Within r²SCAN+rVV10, AgScSn in #46 is found to have an atomic volume of 21.0 Å³/atom. As measured, AgScSn (Ima2) has a volume of 20.96 Å³/atom (293 K, diffraction).
Ag2Se4SiZn in #82 was studied in r2SCAN, where its theoretical density equals 5.38 g cm⁻³, its energy relative to the most stable decomposition products equals 6 meV atom⁻¹ and its cohesive energy (E_coh) equals 3.22 eV/atom.
Within r²SCAN, from the Fermi surface, SrCaAl4 in F-43m is found to have a directionally averaged Drude plasma energy of 5.63 eV.
MnPt6Sb in Fm-3m was studied in r2SCAN, where its bulk modulus B0 equals 219 GPa.
Within r2SCAN, CO2Ti3 in #70 is found to have a meta-GGA (r2SCAN) adsorption energy for *H of -0.37 eV.
The (010) surface plane of Dy2RuTh in #62 was studied in the study of adsorption in HSE06 (starting from r²SCAN's structures), where its HSE06 adsorption energy of H equals -1.15 eV, its HSE06 adsorption energy of N equals -2.64 eV and its E_ads(H) − E_ads(N) (HSE06) equals 1.493 eV.
The (001) surface of K3MoCl6 in P21/c was studied in r²SCAN+U+rVV10, where its surface energy σ equals 0.30 J m-2.
ClGe56Sn8 in #111 (spin polarization neglected) was studied in r2SCAN, where its calculated VBM–CBM gap equals 0.00 eV.
PtSiSb in Pbca was studied in HSE06 with spin-orbit coupling where it matters, at 300 K, where its valence-band DOS effective mass md* from HSE06 equals 0.75 m_e.
Within r2SCAN, Al5Ca5In in #187 is found to have an atomic volume of 25.5 Å³/atom.
Within r2SCAN, Heusler GeMnRh2 is found to have a magnetization M of 1.25 μ_B/atom. Experiment gives it a net moment of 1.16 μB/atom.
Within r2SCAN, the (11-2) surface plane of Cs12Hg12InSb11Se36 in #8 (remark: perhaps lowered by a distortion) is found to have a surface energy σ of 0.20 J m-2.
Within r2SCAN, the (001) surface plane of CeGeO4 in #88 is found to have a surface energy σ of 0.95 J m-2.
The (010) surface plane of NiP in #61 was studied in RPBE (remark: on (010), next to Ni), where its DFT-RPBE CH4 dissociation barrier starting from the gas-phase molecule equals 2.07 eV, its CH4 dissociation TS energy (RPBE) equals 2.07 eV and its RPBE dissociative adsorption energy of CH4 (adjacent fragments) equals 1.98 eV.
Within r2SCAN, BeN4Si2Zn in #82 is found to have a vertical energy gap from the conduction band edge to the next band up of 0.96 eV, a minimum splitting between the top two valence bands near the VBM of 0.13 eV, a hole effective mass in the lightest direction of 1.50 m_e, a hole effective mass in the heaviest direction of 26.25 m_e, an abs(Ev↑ − Ev↓) of 0.00 eV and a VB1–VB2 splitting at the VBM of 0.21 eV.
Within RPBE, the (010) surface of SrRhSn4 in Cmcm is found to have a ΔE_ads(CO) at the RPBE level of -0.27 eV, a ΔE_ads(COOH) at the RPBE level of -0.37 eV and a DFT-RPBE adsorption energy of CO relative to that of COOH of 0.10 eV.
The (312) surface plane of AlFe6Ge in #123 was studied in r2SCAN, where its surface energy σ equals 2.16 J m-2.
BaO2Sr in #141 (ion: O, by: vacancy, directions: 1) was studied in r²SCAN (on a learned potential's structures, which DFT didn't relax again where its forces were small, with any size correction from that potential's own relaxations), where its activation energy for oxygen migration by the vacancy mechanism along the most favourable path equals 0.48 eV.
Within G0W0 with the Wannier-Mott model (from r²SCAN), Bi2Ca4O in #139 (remark: estimated for the indirect exciton, with the direct one at 2.19 eV, and with the binding by the Wannier-Mott model) is found to have a calculated G0W0+BSE optical gap of 1.95 eV.
The (11-20) surface of MgZn4O5 in P3m1 was studied in r²SCAN+rVV10, where its surface energy σ equals 1.41 J m-2.
CeN2Th in #166 was studied in r²SCAN+rVV10, where its atomic volume equals 16.8 Å³/atom.
AgInS4Sn in #74 was studied in r²SCAN+rVV10, where its bulk modulus B0 equals 74 GPa.
C8LiSc15 in #156 was studied in r2SCAN, where its shear modulus G equals 30 GPa and its modulus of elasticity equals 80 GPa.
Within r²SCAN+rVV10, In4Se8Sn in #160 is found to have a shear modulus G of 16 GPa and a modulus of elasticity of 44 GPa.